First-principles data

According to HSE, a (10-11)-oriented Cu7Nb6 surface (No. 166) (4.2 Å slab) has a calculated energy gap of 0.00 eV.
According to N12-SX, a (11-20)-oriented Al2InNAs2 surface (No. 156) (9.6 Å slab) has a calculated energy gap of 1.39 eV.
At the HSE level, Ni3Sc2Y (No. 123) shows a calculated energy gap of 0.00 eV.
In experiments on bulk CaSi2 (6-layer polytype, R-3m), the band gap is 0 eV (metallic, no gap). At the r²SCAN level, a (11-20)-oriented tr6-CaSi2 surface (3.9 Å slab) shows a calculated energy gap of 0.00 eV.
According to r²SCAN, Mn2ScC2 (No. 70) has a calculated energy gap of 0.00 eV.
At the OFR2 level, a (100)-oriented Hf3Ca2O8 surface (No. 12) (15.7 Å slab) shows a calculated energy gap of 3.51 eV.
According to r²SCAN+D3(BJ)-ATM, a (010)-oriented Al2Ga3PAs4 surface (No. 8) (4.0 Å slab) has a calculated energy gap of 2.09 eV.
At the r²SCAN+rVV10 level, the (100) surface of NbRhNi (Amm2) (5.8 Å film) shows a calculated energy gap of 0.00 eV.
According to r²SCAN+rVV10, a (10-10)-oriented Ni3Co3W2 surface (No. 155) (9.7 Å slab) has a calculated energy gap of 0.00 eV.
At the HSE03+SOC level, a (100)-oriented MgCaGe surface (No. 62) (7.4 Å slab) (remark: doubtful: the gap is so narrow that the bands may be crossed or inverted) shows a calculated energy gap of 0.11 eV.
In experiments on CrSr2O4 (I4/mmm), the band gap is 0.3 eV (film, in-plane optical conductivity). According to GGA-PBEsol, a (001)-oriented alpha-CrSr2O4 surface (6.3 Å slab) has a calculated energy gap of 0.00 eV.
At the HSE level, AlZnV4C2 (No. 187) shows a calculated energy gap of 0.00 eV.
Experimentally, MgZn2O3 (alloy, P63mc) has a band gap of 3.99 eV (film, optical transmission). At the AM05 level, the (010) surface of MgZn2O3 (Pmn21) (9.6 Å film) shows a calculated energy gap of 1.63 eV.
At the r²SCAN level, a (11-20)-oriented Pd2ZrO6 surface (No. 162) (10.2 Å slab) shows a calculated energy gap of 0.49 eV.
According to HSE, the (11-20) surface of CaAuAs (P-6m2) (19.5 Å film) has a calculated energy gap of 0.00 eV.
At the HISS level, Al4PAsSb2 (P3m1) shows a calculated energy gap of 1.31 eV.
According to r²SCAN, In2CuSbSe2 (No. 22) has a calculated energy gap of 0.00 eV.
According to MVS, a (100)-oriented CrCuBaAs2 surface (No. 119) (4.1 Å slab) has a calculated energy gap of 0.00 eV.
At the HISS level, a (010)-oriented HgCd2Te3 surface (No. 9) (20.7 Å slab) shows a calculated energy gap of 1.65 eV.
According to TM, a (110)-oriented AlCuGe surface (No. 216) (6.1 Å slab) has a calculated energy gap of 0.00 eV.
According to HSE, SrCaGe2N2 (P21/m) has a calculated energy gap of 0.00 eV.
At the HSE level, a (11-20)-oriented SnCaTeO6 surface (No. 149) (10.6 Å slab) shows a calculated energy gap of 3.28 eV.
At the r²SCAN level, a (10-10)-oriented Sn6PdPt2 surface (No. 164) (15.7 Å slab) shows a calculated energy gap of 0.00 eV.
According to GGA-PBEsol, a (0001)-cut slab of Pd3Pt3Mo (thickness: approx. 9 Å, indexing: ordered cell, substitution: Cu for outermost Pd) has a calculated energy gap of 0.00 eV.
At the HSE12 level, the (110) surface of SrHN (I4mm) (10.6 Å film) shows a calculated energy gap of 2.18 eV.
According to HSE, Cu8Ti (No. 139) has a calculated energy gap of 0.00 eV.
At the HISS level, CaMg5AlIn (C2/c) shows a calculated energy gap of 0.00 eV.
At the MS1 level, ZrRb2Br6 (No. 225) shows a calculated energy gap of 3.22 eV.
At the HSE level, a (101) film of MoSi2 (about 12 Å thick, with As for the outermost Si) shows a calculated energy gap of 0.00 eV.
At the r²SCAN level, a (110)-cut slab of CuCo4 (parent-cubic {210} orientation, thickness of about 12 Å, with replacement of the outermost cobalt by platinum) shows a calculated energy gap of 0.00 eV.
According to HSE, the (001) surface of TiW2 (I4/mmm) (9.5 Å film) has a calculated energy gap of 0.00 eV.
At the BEEF-vdW level, AuSrAs (No. 109) shows a calculated energy gap of 0.00 eV.